First-principles data

| formula | space group | system | theory | remark | result | experiment |
|---|---|---|---|---|---|---|
| GaAl4P2As3 | No. 160 | - | DD-RSH-CAM | - | theoretical width of the largest electronic gap close to EF 2.276 eV; theoretical E_LUMO − E_HOMO 2.276 eV | - |
| stannite-type Cu2HgSiTe4 | - | point defect Mo(Cu), 1 in 8 | mTASK | - | theoretical width of the largest electronic gap close to EF 0.243 eV; theoretical E_LUMO − E_HOMO 0.000 eV | - |
| cubic ZrV2O7 | No. 205 | point defect Br(O) (next to 1 V), 1 in 28 | PBE0 | - | theoretical width of the largest electronic gap close to EF 2.861 eV; theoretical E_LUMO − E_HOMO 2.861 eV; net spin magnetization integrated over the cell 1 μ_B; highest spin moment of any atom 0.908 μ_B | undoped ZrV2O7 (Pa-3): optical gap 2.05 eV (ceramic, 298 K, UV-vis absorption) |
| scheelite ScVO4 | - | point defect Cu(V), 1 in 10 | r2SCANh | doubtful | theoretical width of the largest electronic gap close to EF 0.948 eV | undoped ScVO4 (I41/amd): optical gap 3.49 eV (77 K, lowest band of the luminescence excitation spectrum) |
| HfS3 | No. 11 | point defect Na(Hf), 1 in 8 | HSE06 | - | theoretical width of the largest electronic gap close to EF 0.764 eV; theoretical E_LUMO − E_HOMO 0.595 eV; net spin magnetization integrated over the cell 1 μ_B; highest spin moment of any atom 0.205 μ_B | undoped HfS3 (ZrSe3 type, P21/m): optical gap 2.8 eV (optical absorption) |
| Zr3PTe14 | No. 8 | middle pair | HSE06+D3(BJ) | - | theoretical width of the largest electronic gap close to EF 0.204 eV; theoretical E_LUMO − E_HOMO 0.000 eV | - |
| MgNiO3 | No. 148 | point defect V(O)×, 40-atom cell | GW (G0W0@r2SCAN) | - | theoretical width of the largest electronic gap close to EF 1.965 eV; theoretical E_LUMO − E_HOMO 1.965 eV | - |
| Ca2Al2O5 | No. 46 | point defect Pd(Ca), 25% Pd | HSE06 | - | theoretical width of the largest electronic gap close to EF 2.445 eV; theoretical E_LUMO − E_HOMO 2.445 eV; net spin magnetization integrated over the cell 2 μ_B; highest spin moment of any atom 1.354 μ_B | - |
| BeHgGeSe4 | I-4 | Al substituting for Ge, 1 in 5 | r²SCAN | - | theoretical width of the largest electronic gap close to EF 1.310 eV; theoretical E_LUMO − E_HOMO 0.000 eV | - |
| AgCl | No. 160 | - | HSE06 | - | theoretical width of the largest electronic gap close to EF 2.715 eV; theoretical E_LUMO − E_HOMO 2.715 eV | AgCl (Fm-3m): band gap 3.2 eV (298 K) |
| BaLaNO | No. 26 | point defect P(N), 12.5% P | GW (G0W0@HSE06) | - | theoretical width of the largest electronic gap close to EF 2.119 eV; theoretical E_LUMO − E_HOMO 2.119 eV | - |
| Bi2Sb4S2Te7 | No. 156 | - | B3LYP | - | theoretical width of the largest electronic gap close to EF 0.842 eV; theoretical E_LUMO − E_HOMO 0.842 eV | - |
| CaC2-III | No. 12 | point defect Ge(C) (4-fold site), 1 in 48 | revPBE0 | - | theoretical width of the largest electronic gap close to EF 2.949 eV; theoretical E_LUMO − E_HOMO 2.949 eV | - |
| W3MoS7Se | Pm | neutral W interstitial, 24-atom cell | MN12-SX | doubtful: the cells may differ in a second way, such as a distortion that only some of them made, so their differences needn't come from the stated change | theoretical width of the largest electronic gap close to EF 0.304 eV; theoretical E_LUMO − E_HOMO 0.000 eV | - |
| Rb3PoH | R-3m | neutral O interstitial, 35-atom cell | HSE06 | - | theoretical width of the largest electronic gap close to EF 1.875 eV; theoretical E_LUMO − E_HOMO 1.875 eV | - |
| TlCrC2O6 | No. 148 | point defect V(C)×, 30-atom cell | r²SCAN | - | theoretical width of the largest electronic gap close to EF 1.084 eV; theoretical E_LUMO − E_HOMO 0.132 eV | - |